| crystal | space group | case | theory | remark | result | observed |
|---|---|---|---|---|---|---|
| hexagonal La2O3 | P-3m1 | +1.5% uniaxial strain along [1-100], other dimensions held | HSE06@PBE | - | calculated smallest direct gap 5.793 eV | La2O3 (C-form, Ia-3): optical gap = 5.6 eV (film, onset of strong absorption, UV absorption edge) |
| indium monotelluride (InTe) | I4/mcm | - | DFT-LDA | - | elastic modulus C44 18.26 GPa; Poisson's ratio (Voigt–Reuss–Hill average) 0.256; longitudinal wave velocity of the polycrystalline aggregate 2.822 km s⁻¹; polycrystalline shear wave velocity 1.617 km s⁻¹; θD from elastic constants 172.0 K | Debye temperature = 169 K (single crystal, calorimetric, T^3 term of the specific heat) |
| ZnTe | F-43m | - | GGA-PBE | without LO-TO splitting | highest optical phonon frequency at Γ 169 cm^-1 | highest zone-centre phonon = 177 cm⁻¹ (zinc blende, single crystal, 300 K, off-resonance Raman) |
| CSi₂O₆ | C222 | - | SevenNet-0 (machine-learned potential) | - | mean atomic volume 11.9 Å³/atom | - |
| GeSb₂Se₄ | R3̄m | [112̄0]–[0001] shear strain: +3.38% | GGA-PBEsol | - | energy difference ΔE with respect to the unstrained lattice 3.106 meV atom⁻¹; shearing stress (τ) 1.226 GPa | - |
| VNbO4 | P21 | +2% uniaxial strain along [100] | GGA-PBEsol | - | mean atomic volume 10.9 Å³/atom | - |
| ordered SrBiO₂Br₀.₅Cl₀.₅ | Amm2 | - | GGA-PBE | - | hole effective mass (harmonic mean over directions) 2.857 mₑ | - |
| Ca₂Ag₃Ga₃ | Pm | - | DFT-LDA | - | electronic density of states near the Fermi level (within about 0.2 eV) 0.481 states/eV per atom | - |
| In₂AlAs₂Sb | Imm2 | - | DFT-LDA | - | enthalpy of formation -0.20 eV/atom | - |
| LaRhIn | P-62m | - | PW91 | - | electronic density of states near the Fermi level (within about 0.2 eV) 0.790 states/eV per atom | - |
| ordered ZrVGe₀.₅Si₀.₅ | P4mm | - | GGA-PBE | - | calculated band gap 0.00 eV | - |
| ordered AlP₀.₅As₀.₅ | P4̄m2 | - | GGA-PBE | - | mean atomic volume 22.2 Å³/atom | - |
| ordered Ga₀.₈Al₀.₂As | Cm | constrained to the Ga₄AlP₅ lattice | GGA-PBE | - | mean nearest-neighbor separation 2.383 Å; mean bond length between the As site and its 4 nearest neighbours 2.384 Å | - |
| ordered In₀.₂₅Al₀.₇₅As | P2/m | - | rev-vdW-DF2 | - | mean atomic volume 20.3 Å³/atom | - |
| VW₂N₃ | R32 | +1.2% (0001) biaxial strain | DFT-LDA | - | mean atomic volume 9.6 Å³/atom | - |
| Sc₄In₃N₇ | Cm | - | GGA-PBE | doubtful: it includes the strain energy of another functional's geometry | enthalpy of formation -0.92 eV/atom | - |